Computed values

Formula; Symmetry; experiment; Functional; Result
FeCo; #12; FeCo (Pm-3m): volume = 11.66 Å³/atom (diffraction); PBEsol; mean atomic volume 10 Å3/atom
Ru3Mo2; #139; -; PBEsol; density of electronic states g(E) within roughly 0.2 eV on either side of the Fermi level 1.253 states/eV per atom